Compound; Symmetry; Case; lab value; Method; Remark; Result
AlIn5P6; Pm, No. 6; biaxially strained by +0.5% in the (001) plane; -; DFT-PBE; -; "lattice parameter a 7.235 Å; lattice parameter b 4.179 Å; c lattice constant 10.15 Å; volumetric mass density 4.255 g/cm³; average nearest-neighbor distance 2.515 Å; minimum first-shell coordination distance d_min of In 2.557 Å"
A15 Mo3Pt; Pm-3n; -; -; PET-OMat-S (machine-learned potential); -; lowest optical-branch frequency at the BZ center (negative for an imaginary mode) 88.85 1/cm
BiInNF; P3m1, No. 156; -; -; PBE+D3(BJ); -; "electronic density of states near the Fermi level (within about 0.2 eV) 0.177 states/eV per atom; average band velocity magnitude at E_F 10.47 10⁵ m/s"
Sn8CuAu; C222, No. 21; +1% [010] uniaxial strain, lateral dimensions fixed; -; DFT-PBE; -; electronic density of states near the Fermi level (within about 0.2 eV) 0.460 states/eV per atom
hcp Sr; P63/mmc, No. 194; -; density = 2.55 g/cm³ (hcp, 521 K, X-ray), a = 4.32, c = 7.06 Å (β (hcp), high-temperature phase); DFT-PBEsol; -; "volumetric mass density 2.775 g/cm³; average nearest-neighbor distance 4.192 Å; lattice parameter a 4.192 Å; c lattice constant 6.889 Å; average Sr-site bond length (12 nearest neighbors) 4.201 Å"
CoIrLu2C2; Pmmm, No. 47; -; -; MACE-MPA-0 (machine-learned potential); -; lowest optical-branch frequency at the BZ center (negative for an imaginary mode) 66.84 1/cm
YScO3; R-3c, No. 167; under an applied pressure of 5 GPa; -; DFT-PBE; -; volume 13.7 Å³/atom
ZnMn2CdTe4; Cm, No. 8; -; -; DFT-PBEsol; -; volume 30.8 Å³/atom
Ruddlesden-Popper Sr2SnO4; I4/mmm; +0.75% biaxial strain in the (001) plane; -; PET-MAD-S 1.6 (machine-learned potential); -; "strain energy per atom 1.128 meV atom⁻¹; average of the two in-plane principal stresses (tension taken as positive) 1.600 GPa"
NiCu; P-6m2, No. 187; using the PdNi cell parameters; -; DFT (r2SCAN); doubtful; magnetic moment per atom 0.24 μ_B/atom
GaInCu2Te4; I-4, No. 82; -; GaInCu2Te4 (alloy, I-42d): band gap = 1.27 eV (film, optical absorption); vdW-DF2; -; calculated band gap 0.24 eV
Pb3CGe2; I-4m2; -; -; DFT (LDA); -; "elastic constant C33 71.48 GPa; elastic constant C44 26.72 GPa"
PdNbGe; P4/nmm, No. 129; -; -; PET-MAD-S 1.6 (machine-learned potential); -; ΔH_f -0.34 eV atom⁻¹
Mo6SiAs; Pm-3, No. 200; -; -; MACE-MPA-0 (machine-learned potential); -; "G_H 73.70 GPa; VRH Young's modulus 202.9 GPa; elastic constant C11 407.5 GPa; elastic constant C12 207.9 GPa; elastic constant C44 60.06 GPa; ν_H 0.377"
PtSe2; -; sheet, -2.4% in-plane uniaxial strain perpendicular to the shortest lattice vector; -; DFT-PBE; doubtful; electron effective mass 0.29 m_e
SnSi7; P-43m, No. 215; +1.5% uniaxial strain parallel to [110]; -; DFT-PBEsol; -; volume 21.8 Å³/atom